r2SCAN meta-GGA gives ZnBe2N2 (P-3m1) a volume of 7.7 Å³ per atom.

r²SCAN+D4 predicts that Bi2TeS2 (R3m) has a volume of 29.0 Å³ per atom.

r2SCAN meta-GGA gives HfOBr2 (Imm2) a volume of 25.7 Å³ per atom.

r²SCAN+rVV10 gives Fr2NaSbI6 (I4/m) a volume of 44.6 Å³ per atom.

r2SCAN meta-GGA gives Sr(OCN)2 (Fdd2) a volume of 14.5 Å³ per atom.

r²SCAN+rVV10 predicts that Ag2Hg5Al4Se12 (P2_1) has a volume of 26.4 Å³ per atom.

r2SCAN meta-GGA gives AgHg2AsCl2 (I-42d) a volume of 29.2 Å³ per atom.

r²SCAN+rVV10 predicts that Na4HgAs2 (R-3m) has a volume of 27.6 Å³ per atom.

r2SCAN meta-GGA predicts that SrCaTl14 (P-6m2) has a volume of 29.9 Å³ per atom.

r2SCAN meta-GGA predicts that Ag3PS4 (silver tetrathiophosphate) (I-42m) has a volume of 21.7 Å³ per atom. In the lab, Ag3PS4 (Pmn21) shows a volume of 21.32 Å³/atom (diffraction).

r2SCAN meta-GGA gives HoAg2Al (Fm-3m) a volume of 19.3 Å³ per atom.

r2SCAN meta-GGA predicts that Sc5Pt2 (Ibam) has a volume of 20.5 Å³ per atom.

r2SCAN meta-GGA gives Y2Si2O(P2O7)3 (R-3c) a volume of 14.6 Å³ per atom.

DFT (PBEsol) gives LaCu2Ga2 (I4/mmm) a volume of 17.9 Å³ per atom.

r2SCAN meta-GGA gives YbCdSn (P-62m) a volume of 25.7 Å³ per atom.

r2SCAN meta-GGA predicts that SrMg2Pd2 (I4/mmm) has a volume of 22.1 Å³ per atom.

r²SCAN+rVV10 predicts that Li2CuAs (F-43m) has a volume of 12.9 Å³ per atom.

r²SCAN+rVV10 predicts that CrP2 (chromium diphosphide) (Pnnm) has a volume of 15.0 Å³ per atom.

DFT (PBEsol) gives LiV3Au2H4 (P4/mmm) a volume of 9.5 Å³ per atom.

r²SCAN+rVV10 gives BaNiSn3 (Pm-3m) a volume of 26.6 Å³ per atom.

r2SCAN meta-GGA gives CaZnAl (Imma) a volume of 20.2 Å³ per atom.

r2SCAN meta-GGA predicts that RbBaNiH6 (F-43m) has a volume of 14.1 Å³ per atom.

r²SCAN+rVV10 gives Na3H3Se2S (P21/m) a volume of 18.1 Å³ per atom.

r2SCAN meta-GGA gives Zn2BrF3 (P2_1) a volume of 17.4 Å³ per atom.